{"compound": "TaW", "space_group": "Pm", "method": "DFT (PBE)", "V/N [Å3/atom]": 17.0}
{"compound": "rutile-type zinc(II) fluoride(001) surface", "system": "7.8-Å-thick slab", "method": "DFT (LDA)", "surface energy σ [J m-2]": 1.20}
{"compound": "Pd2GeSi", "space_group": "Pmc21", "method": "DFT (PBE)", "remark": "doubtful", "electronic DOS in a window of about ±0.2 eV centered on the Fermi energy [states/eV per atom]": 0.254}
{"compound": "NbTi3Si4", "space_group": "Pmmm", "system": "V(Ti) (q = 0) defect (site 3 of 3), (001) biaxial strain ε = -1.2% (indexed on the ordered crystal's axes), 32 atoms per cell, elemental reference states", "method": "PET-OMat-S (machine-learned potential)", "defect formation enthalpy ΔH_f [eV]": 1.46}
{"compound": "Ge5SSe2Te2", "space_group": "R3m", "method": "SevenNet-0 (machine-learned potential)", "minimum optical phonon frequency ω_min at the Γ point (imaginary modes negative) [cm^-1]": 19.82}
{"compound": "rutile TiO2", "space_group": "P42/mnm", "system": "Nb substituting for Ti, 1 in 8", "method": "AM05", "remark": "doubtful", "total magnetic moment per cell [μ_B]": 0.295, "largest local magnetic moment (spin contribution) [μ_B]": 0.050}
{"compound": "wolframite indium orthotantalate", "system": "V(O) (q = 0) defect (next to 1 Ta), pure-element reservoirs, 24-atom supercell", "method": "DFT (PBE)", "defect formation enthalpy ΔH_f [eV]": 4.60}
{"compound": "Au4AsP5", "space_group": "Cm", "method": "SCAN", "remark": "doubtful: it includes the strain energy of another functional's geometry", "formation energy [eV/atom]": -0.20}
{"compound": "In3Ga2P4As", "space_group": "R3m", "method": "DFT (LDA)", "remark": "doubtful: the gap is so narrow that the bands may be inverted", "hole eff. mass (directional harmonic avg.) [m_e]": 0.063}
{"compound": "tungsten hemiboride", "space_group": "I4/mcm", "measured": "volume = 12.26 Å³/atom (diffraction)", "method": "DFT (PBEsol)", "V/N [Å3/atom]": 12.1}
{"compound": "Ni8GeSi3", "space_group": "Pm", "system": "Au(Ni) defect (site 7 of 8), 6.25% Au substitution", "method": "DFT (PBEsol)", "electronic DOS in a window of about ±0.4 eV centered on the Fermi energy [states/eV per atom]": 0.444}
{"compound": "Hf3S5Se", "space_group": "P3m1", "system": "neutral Se vacancy, 36-atom cell, from the pure elements", "method": "rev-vdW-DF2", "remark": "doubtful", "defect formation enthalpy ΔH_f [eV]": 3.66}
{"compound": "Ruddlesden-Popper Ba2RuO4(001) surface", "system": "6.7-Å-thick slab", "method": "PET-OMAD-S (machine-learned potential)", "surface energy σ [J m-2]": 0.44}
{"compound": "InGa5Se4S2", "space_group": "Cm", "method": "PET-OMat-S+D3(BJ) (machine-learned potential)", "formation energy [eV/atom]": -0.59}
{"compound": "BaZn2As2", "system": "(101) film, about 8 Å thick (on the ordered crystal's own axes), with Bi for the outermost As", "method": "hybrid DFT (HSE06)", "remark": "doubtful: the step to a band edge, which was taken from another method's bands, may not hold here", "computed band gap [eV]": 0.00}
{"compound": "Pd", "space_group": "Fm-3m", "method": "PW91", "remark": "doubtful", "electronic DOS in a window of about ±0.4 eV centered on the Fermi energy [states/eV per atom]": 1.655}